First-principles data

* Cu2GeSe3 (copper germanium selenide) [No. 9]: HSE06 calculated minimum direct energy gap 0.46 eV; vs experiment: band gap 0.81 eV (300 K, optical absorption edge)